Comparing methods with experiment: volume

### (N2H6)Cl2 (Pa-3)
| source | value | notes |
|---|---|---|
| r2SCAN+rVV10 | 11.91 Å³/atom | calculated |
| experiment | 12.20 Å³/atom | 291 K, diffraction |

### C8H6ClF3N2O4 (P-1)
| source | value | notes |
|---|---|---|
| r2SCAN+rVV10 | 10.52 Å³/atom | calculated |
| experiment | 11.54 Å³/atom | 293 K, diffraction |

### C6H15ClN4O2 (P1)
| source | value | notes |
|---|---|---|
| r2SCAN+rVV10 | 8.31 Å³/atom | calculated |
| experiment | 8.69 Å³/atom | 293 K, diffraction |

### C5H3AgO3 (P21/c)
| source | value | notes |
|---|---|---|
| r2SCAN+rVV10 | 10.26 Å³/atom | calculated |
| experiment | 10.87 Å³/atom | 293 K, diffraction |